Simulation summary

compound & space group & observed & method & average volume per atom [Å3/atom] \\
\hline
TiSi2O6 & C222 & - & DFT-PBEsol & 15.7 \\
LaYAl2O6 & I-42m & - & MACE-MPA-0 (machine-learned potential) & 10.8 \\
rock salt AgBr & - & volume 24.04 Å³/atom (diffraction) & DFT (LDA) & 22.2 \\
AsBaCdF & No. 129 & - & DFT-r2SCAN & 23.5 \\
AlMn$_{2}$Zn & No. 123 & - & DFT-PBEsol & 12.8 \\
Sn2CGe & P63mc & - & PET-OMat-S (machine-learned potential) & 22.8 \\
RbAlHf2SO5 & Pmmm & - & DFT (LDA) & 15.6 \\
RbAg2I3 & Cmcm & - & PET-OMAD-S (machine-learned potential) & 37.3 \\
HfSi$_{4}$Zr & No. 22 & - & DFT-PBE & 16.4 \\
CoMoNi$_{3}$V & No. 5 & - & revPBE & 12.1 \\
Ga2Al2AsP3 & Fmm2 & - & DFT-PBEsol & 20.9 \\
TaVSb2O10 & Cm & - & DFT-PBEsol & 13.2 \\
Pb$_{4}$SeTe$_{3}$ & No. 221 & - & DFT-PBE & 34.2 \\
CdHg4ZnSe3Te3 & Cm & - & DFT-PBEsol & 30.5 \\
AlAs$_{2}$In$_{3}$P$_{2}$ & No. 6 & - & DFT-PBE & 26.2 \\
BiMgN$_{4}$SbZn & No. 119 & - & revPBE & 13.2 \\
Cd2ZnS3 & C2 & - & DFT (LDA) & 22.2 \\
AlIn$_{2}$PSb$_{2}$ & No. 44 & - & DFT-PBEsol & 29.1 \\
GeO$_{2}$ & No. 141 & GeO2 (P42/mnm): volume 9.26 Å³/atom (diffraction) & revTPSS & 10.8 \\
IK & No. 225 & volume 44.09 Å³/atom (diffraction) & DFT-PBE & 46.4 \\
HfSn3Zr4S16 & C2/m & - & PET-MAD-S 1.6+D3(BJ) (machine-learned potential) & 22.9 \\
Fe$_{2}$MnNi$_{3}$ & No. 47 & - & MEAM (force field) & 11.6 \\
HfSe$_{2}$Si$_{2}$Zr & No. 74 & - & DFT-PBEsol & 17.8 \\
Al$_{3}$GaO$_{8}$Pb$_{2}$ & No. 1 & - & DFT-PBEsol & 14.4 \\
CdZn5S3Se3 & Cm & - & PET-OMAD-S (machine-learned potential) & 21.6 \\
Ge & - & volume 22.64 Å³/atom (298 K, diffraction) & DFT-PBE & 23.9 \\
Ge$_{2}$PbSi & No. 115 & - & MACE-MPA-0 (machine-learned potential) & 26.2 \\
Fe2CoNi & I-4m2 & - & MEAM (force field) & 11.5 \\
HgSeTeZn & No. 156 & - & SevenNet-l3i5 (machine-learned potential) & 30.1 \\
As$_{7}$B$_{5}$PSc$_{3}$ & No. 6 & - & PET-OMat-S (machine-learned potential) & 17.2 \\
AgBiBr$_{6}$CsRb & No. 99 & - & DFT-PBEsol & 35.8 \\
O$_{4}$SiTi & No. 31 & - & rigid-ion Morse (force field) & 9.4 \\